Formula & Space group & Functional & Result & experiment \\
\hline
PbSiF$_6$ & R3 & PBE & enthalpy of formation -2.86 eV/atom & - \\
In$_2$Ti$_3$TeO$_{12}$ & C2 & PBEsol, at 300 K with vibrations & PBEsol volume at 300 K including vibrational effects 11.53 Å³/atom & - \\
Bi2AlI5 & C2/m & r2SCAN+D4 & enthalpy of formation -0.52 eV/atom & - \\
Sr$_2$VO$_4$ & I4/mmm & r2SCAN+U & enthalpy of formation -3.01 eV/atom & - \\
Ta$_2$CoNi$_2$ & I4/mmm & r2SCAN & mean atomic volume 13.5 Å³/atom & - \\
monoclinic ScOF & - & HSE06 & theoretical band gap E$_g$ 6.40 eV & - \\
YCoC2 & Amm2 & r2SCAN & modulus of rigidity 103 GPa; elastic modulus 258 GPa & - \\
Ba$_2$YCu$_3$O$_8$ & P4/mmm & r2SCAN & enthalpy of formation -1.89 eV/atom & - \\
AlTaO$_4$ & C2/m & HSE06 & enthalpy of formation -3.06 eV/atom & - \\
Li$_2$CoO$_3$ & Fddd & HSE06 & theoretical band gap E$_g$ 2.73 eV & - \\
La$_3$Fe$_4$O$_{12}$ & Pmm2 & r2SCAN+U & ρ 6.06 g/cm3; energy above the convex hull of competing phases 76 meV atom⁻¹; density of states at the Fermi energy 0.12 per eV per atom & - \\
CrVO$_4$ & Cmmm & r2SCAN & maximum local moment m$_{max}$ 2.08 Bohr magnetons; magnetization 0.61 T; absolute spin polarisation at the Fermi level 100 %; energy of the lowest non-ferromagnetic order relative to the ferromagnetic state 20 meV per magnetic atom & CrVO4 (Cmcm): ordered moment = 2.1 μB (powder, for Cr, 4.2 K, low-resolution neutron diffraction) \\
CrVO$_3$ & R32 & r2SCAN+U & maximum local moment m$_{max}$ 2.45 Bohr magnetons; magnetization 0.00 T; energy of the lowest non-ferromagnetic order relative to the ferromagnetic state -21 meV per magnetic atom & - \\
SrPdH3 & Pm-3m & r2SCAN & enthalpy of formation -0.58 eV/atom & - \\
CuGaS$_2$ & Cm & r2SCAN & theoretical band gap E$_g$ 0.75 eV & CuGaS2 (phase not stated): band gap = 2.5 eV (single crystal, approximate) \\
Mn$_2$FeTiO$_6$ & P1 & r2SCAN+U & ρ 4.87 g/cm3 & - \\
Ni3Ti-type ZrPd$_3$ & - & PBE & enthalpy of formation -0.83 eV/atom & formation enthalpy = -338 kJ/mol \\
Na$_5$In$_2$Te$_6$ & Cmc2$_1$ & r2SCAN+rVV10 & mean atomic volume 30.9 Å³/atom & volume = 31.40 Å³/atom (diffraction) \\
Tl$_2$HgSnSe$_4$ & I$\bar{4}$2m & HSE06+D3 & net magnetic moment μ 0.00 μB per atom & - \\
TlAcSe2 & Fm-3m & optB86b-vdW & ρ 8.91 g/cm3; energy above the convex hull of competing phases 84 meV atom⁻¹ & - \\
LiCaBO$_3$ & P$\bar{1}$ & r2SCAN & mean atomic volume 11.1 Å³/atom & LiCaBO3 (Pbca): volume = 10.30 Å³/atom (diffraction) \\
CsGaCl$_4$ & P4/nbm & PBE & mean atomic volume 50.5 Å³/atom & CsGaCl4 (Pnma): volume = 31.91 Å³/atom (diffraction) \\
U$_3$Ir$_3$Zn$_3$H$_2$ & P$\bar{6}$2m & r2SCAN & mean atomic volume 16.3 Å³/atom & - \\
CsZnSb$_2$ & I4/mmm & r2SCAN+rVV10 & net magnetic moment μ 0.00 μB per atom & - \\